Simulation summary

Compound; Space group; Case; measured; Theory; Volume per atom [Å3/atom]
YCr2AlO6; R3; -; -; MACE-MPA-0+D3(BJ) (machine-learned potential); 11
Ca5Bi2O2; P4/mmm; +3.6% biaxial strain in the (001) plane; -; PBEsol; 25
TiNiGe; P-62m; at 20 GPa; -; N12; 12
K5AuO2Se; P4/mmm; -; -; MACE-MPA-0 (machine-learned potential); 29
tantalum diselenide (TaSe2); R-3m; -; TaSe2 (P63/mmc): volume 21.67 Å³/atom (diffraction); rVV10; 23
HgPb3Se2Te2; Cmmm; +2.4% biaxial strain in the (010) plane; -; r2SCAN; 32
potassium hexaboride (KB6); Pm-3m; -; -; HSE06; 11
C4H8N10O8; P-1; at 1.5 GPa; C4H8N10O8 (P-1) at ambient pressure: volume 9.79 Å³/atom (296 K, diffraction); rVV10; 9